First-principles data

InAl$_{2}$N$_{3}$ (space group P-3m1), P = 6 GPa by r2SCAN meta-GGA → volume 9.5 Å³/atom
RuAl (space group R-3m) by r2SCAN meta-GGA → volume 13.3 Å³/atom [experiment: RuAl (Pm-3m): volume = 13.39 Å³/atom (diffraction)]
K$_{3}$LuTa$_{2}$O$_{8}$ (space group P-3m1), at the lattice parameters of K$_{3}$LuV$_{2}$O$_{8}$ by HSE06 hybrid DFT → theoretical band gap 6.04 eV
ordered SnSe$_{0.25}$Te$_{0.75}$ (space group R-3m), at the lattice parameters of Pb$_{4}$SeTe$_{3}$ by r2SCAN+rVV10 → theoretical smallest direct gap 0.210 eV
Au4In2SnBi3Sb2 (space group I-42m) by r2SCAN+SOC → theoretical band gap 0.00 eV
AgHgPO$_{4}$ (space group Pc) by r2SCAN meta-GGA (remark: doubtful: two programs disagree under PBEsol) → lattice constant a 5.514 Å
PbCdSTe (space group R3m) by PET-MAD-S 1.6 (machine-learned potential) (remark: without LO-TO splitting) → highest zone-center phonon 224 cm-1
Ag$_{4}$Hg$_{2}$Si$_{2}$Te$_{5}$Se$_{3}$ (space group P1) by GGA-PBEsol → volume 28.2 Å³/atom
Ti2Bi5Se12 (space group C2/m) by r2SCAN meta-GGA → density of states within about 0.4 eV of the Fermi level 0.376 states/eV per atom
V$_{2}$Cu$_{3}$Pd$_{3}$ (space group C222) by mBEEF (remark: not the ground state; doubtful: it includes the strain energy of another functional's geometry) → formation energy -0.21 eV/atom
ordered In$_{0.6}$Al$_{0.4}$As (space group R3m), P = 1 GPa by r2SCAN meta-GGA → volume 25.8 Å³/atom
ZnAl$_{4}$As$_{4}$S (space group R3m), under biaxial strain of +2.4% in the (0001) plane by r2SCAN meta-GGA → strain normal to the (0001) plane -1.149 %
Pb$_{4}$GeS$_{4}$Se (space group R3m), at the lattice parameters of Pb$_{4}$SnS$_{4}$Se by GGA-PBEsol (remark: without LO-TO splitting) → highest zone-center phonon 227 cm-1
CdIn$_{2}$GeO$_{6}$ (space group R3) by r2SCAN meta-GGA → volume 12.0 Å³/atom
HfSnPtSe$_{6}$ (space group R3) by HSE06+D3(BJ) → theoretical band gap 1.10 eV
ZrMoNiSi3 (space group Amm2) by HSE06 hybrid DFT → lowest optical phonon at the zone centre (negative if imaginary) 144.4 cm⁻¹